Computed values

| compound | symmetry | case | method | remark | result | measured |
|---|---|---|---|---|---|---|
| Al3As2Sb | Immm | - | DFT-PBEsol | - | θ_D^el 331.3 K | - |
| Sc4SbS2 | Cmcm | -4.5% (001) biaxial strain | DFT-PBEsol | - | mean atomic volume 19 Å^3/atom | - |
| CdHgZn2S4 | Ama2 | - | DFT-HSE06 | - | theoretical energy gap 1.9 eV | - |
| CaZn | Pnma | - | r2SCAN+D4 | - | DOS within ~0.2 eV of E_F 0.704 states/eV per atom | - |
| ordered TaW0.8Mo0.2 | P4/mmm | +3% strain along [110], no Poisson relaxation | WC | - | theoretical energy gap 0.0 eV | - |
| SnGe5S6 | P2/m | - | DFT-PBEsol | - | formation energy from the elements -0.3 eV atom⁻¹ | - |
| MnAl2 | P4/mmm | spins 120° spiral | DFT (LDA) | doubtful | maximum local spin moment 0.033 μB; energy relative to the ferromagnetically initialized state 12.73 meV per Mn atom | - |
| Co5B2 | C2/c | - | DFT (LDA) | - | total magnetic moment per atom 0.7 μB/atom | - |
| Mg2Hg2ZnTe5 | I-4m2 | - | MACE-MPA-0 (machine-learned potential) | without LO-TO splitting | top zone-centre optical mode 248 cm^-1 | - |
| VS2H | R3m | under uniaxial strain of +3% in the [1-100] direction | DFT-r2SCAN | - | directionally averaged hole effective mass (harmonic mean) 1.413 m_e | - |
| Rb2CaHgF6 | Fm-3m | - | DFT-PBEsol | - | ν_H 0.355; polycrystalline longitudinal elastic wave velocity v_l 4.026 km/s; polycrystalline shear wave velocity 1.908 km/s; θ_D^el 243.5 K | - |
| Rb2CaMgBi2 | P-4m2 | - | DFT-HSE06 | - | cell length a 5.198 Å; unit-cell edge length c 8.767 Å; calculated density 4.580 g/cm³; average nearest-neighbour interatomic distance 3.392 Å | - |
| Fe4CoRh | F-43m | - | PBEsol+SOC | - | theoretical energy gap 0.0 eV | - |
| kawazulite (Bi2Te2Se) | - | +1.5% strain along [1-100], no Poisson relaxation | HSE06+D3 | - | average nearest-neighbour interatomic distance 3.045 Å; minimum first-shell distance around Se 3.094 Å; largest Se–ligand distance in the first coordination shell 3.105 Å | - |
| Mn2Pt | P-3m1 | external pressure of 20 GPa | BEEF-vdW | - | DOS within ~0.2 eV of E_F 0.712 states/eV per atom; spin polarization near E_F 59.33 %; maximum local spin moment 3.442 μB | - |
| Pd4PtNi5 | C2/m | - | DFT-PBEsol | - | DOS within ~0.2 eV of E_F 1.556 states/eV per atom; spin polarization near E_F -70.78 %; maximum local spin moment 0.786 μB | - |
| Y2CoMnO6 | R-3 | - | vdW-DF-cx | - | DOS within ~0.2 eV of E_F 0.198 states/eV per atom; spin polarization near E_F 88.38 %; maximum local spin moment 2.984 μB | - |
| ScVCr2O6 | R3 | - | LAK | not the ground state; doubtful: it includes the strain energy of another functional's geometry | formation energy from the elements -2.9 eV atom⁻¹ | - |
| Cs4RbAuO2Se | P4/mmm | - | DFT-HSE06 | - | mean atomic volume 37 Å^3/atom | - |
| Ba3V2O8 | R-3m | - | AM05 | - | theoretical E_g (direct) 4.005 eV | band gap = 3.8 eV (powder, diffuse reflectance) |
| ZrSnPt2Se8 | P1 | +1% biaxial strain in the (001) plane | rev-vdW-DF2 | - | theoretical energy gap 0.4 eV | - |
| Cu2CdSnSeTe3 | Cm | - | DFT-HSE06 | - | theoretical E_g (direct) 0.618 eV | - |
| Sr3Mg2P4 | C2/m | - | MACE-MPA-0 (machine-learned potential) | - | mean atomic volume 25 Å^3/atom | - |
| SnSb2Te4 | R-3m | external pressure of 3 GPa | DFT-HSE06 | - | theoretical energy gap 0.2 eV | - |
| Mg4Sb2N | I4/mmm | - | DFT-r2SCAN | - | calculated density 4.362 g/cm³; average nearest-neighbour interatomic distance 2.369 Å; cell length a 4.304 Å; unit-cell edge length c 14.58 Å; ⟨d⟩ from the Sb site to its 9 NNs 3.053 Å | - |
| Cs3RuO4 | I4/mmm | - | PET-OMat-S (machine-learned potential) | - | mean atomic volume 24 Å^3/atom | - |
| Se | R-3m | external pressure of 8 GPa | PBEsol+D3(BJ) | - | mean atomic volume 19 Å^3/atom | Se (P21/c) at ambient pressure: volume = 28.47 Å³/atom (173 K, diffraction) |
| C4H11NO2 | P21/c | at 3 GPa | rVV10 | - | mean atomic volume 7 Å^3/atom | C4H11NO2 (P21/c) at ambient pressure: volume = 7.95 Å³/atom (200 K, diffraction) |
| Hf4TiCr | Amm2 | - | PET-OMat-S (machine-learned potential) | without LO-TO splitting | top zone-centre optical mode 213 cm^-1 | - |
| TiRh2Al | P4/mmm | - | DFT-r2SCAN | - | mean atomic volume 14 Å^3/atom | - |
| Pd8Al | I4/mmm | - | PET-OMat-S (machine-learned potential) | - | Voigt–Reuss–Hill shear modulus 37.05 GPa; polycrystalline Young's modulus (Hill) 103.4 GPa; ν_H 0.395; polycrystalline longitudinal elastic wave velocity v_l 4.466 km/s; polycrystalline shear wave velocity 1.858 km/s; θ_D^el 253.2 K | - |
| RuAlO3 | R-3 | - | DFT-PBEsol | - | formation energy from the elements -1.9 eV atom⁻¹ | - |